Computed values

DFT (PBEsol) predicts that ScPtPdCd [I-4m2, no. 119] has a volume of 16.7 Å³ per atom. AM05 gives AgInSe2 [R-3m, no. 166] a volume of 21.8 Å³ per atom. As measured, AgInSe2 (I-42d) has a volume of 27.27 Å³/atom (diffraction). PET-OMat-S (machine-learned potential) gives Pt3Mg2In [P4/mmm, no. 123] a volume of 16.8 Å³ per atom. DFT (PBEsol) gives YCu3AsP [P-3m1, no. 164] (2/2 superlattice) a volume of 15.1 Å³ per atom. PET-OMat-S (machine-learned potential) gives HfTiFe4Al2 [P4/mmm, no. 123] (1/1 superlattice) a volume of 13.0 Å³ per atom. MACE-MPA-0 (machine-learned potential) gives ScTlCu2O4 [P-3m1, no. 164] (1/1 superlattice) a volume of 14.5 Å³ per atom. r2SCAN+D3(BJ) predicts that SnTeSe [P3m1, no. 156] (3/3 superlattice) has a volume of 29.4 Å³ per atom. DFT (PBEsol) gives CaMnAsH [P4/nmm, no. 129] a volume of 14.6 Å³ per atom. DFT-LDA predicts that ZrTiAl6 [P4/nmm, no. 129] (2/2 superlattice) has a volume of 15.7 Å³ per atom. r2SCAN meta-GGA predicts that LaNbO4 [Cmc21] has a volume of 13.7 Å³ per atom. In experiments on LaNbO4 (C2/c), the volume is 13.85 Å³/atom (diffraction). DFT (PBEsol) predicts that MgAlB4 [P6/mmm, no. 191] (2/2 superlattice) has a volume of 8.9 Å³ per atom. DFT (PBEsol) predicts that Ga2Al2P3Sb [P3m1, no. 156] has a volume of 22.2 Å³ per atom. TM gives MgAuB4 [P6/mmm, no. 191] (1/1 superlattice) a volume of 9.7 Å³ per atom. DFT (PBEsol) predicts that Ti2Nb2MoCo3 [P4/mmm, no. 123] (4/4 superlattice) has a volume of 14.0 Å³ per atom. DFT (PBEsol) gives Ta2Nb2Mn3Fe [Pmm2, no. 25] (2/2 superlattice) a volume of 13.8 Å³ per atom. r2SCAN+D3(BJ)-ATM predicts that Ti2MgZnGa2 [P-3m1, no. 164] (2/2 superlattice) has a volume of 15.8 Å³ per atom.